DFT results

PBE0 gives Ge4Bi3SbTe10 (space group Pm, #6) (remark: doubtful) a calculated band gap of 1.35 eV.

DFT (LDA) predicts that the (100) facet of LiBGeO4 (space group I-4, #82) (slab thickness = 9.1 Å) has a calculated band gap of 3.21 eV.

DFT-PBEsol gives rock-salt ZnO (space group Fm-3m) a calculated band gap of 0.88 eV. In experiments on ZnO (hexagonal, P63mc), the band gap is 3.35 eV.

DFT (LDA) predicts that Sc2InCu3O6 (space group C2/m) has a calculated band gap of 1.82 eV.

PBE0 predicts that ordered Zr0.5Ti0.5O2 (space group P21/m, #11) has a calculated band gap of 5.16 eV. As measured, Zr0.5Ti0.5O2 (alloy, Pbcn) has a band gap of 3.65 eV (diffuse reflectance at room temperature).

BLYP gives the (11-20) facet of Li2BiNbO6 (space group R-3, #148) (slab thickness = 7.9 Å) a calculated band gap of 0.89 eV.

PBE0@PBE predicts that a 2D form of ordered GeTe0.5S0.5 has a calculated band gap of 2.23 eV.

HSE06@PBE predicts that the (010) facet of Hg3O2Cl2 (space group P21/c, #14) (slab thickness = 10.6 Å) (remark: doubtful: the cells may differ in a second way, such as a distortion that only some of them made, so their differences needn't come from the stated change) has a calculated band gap of 3.05 eV.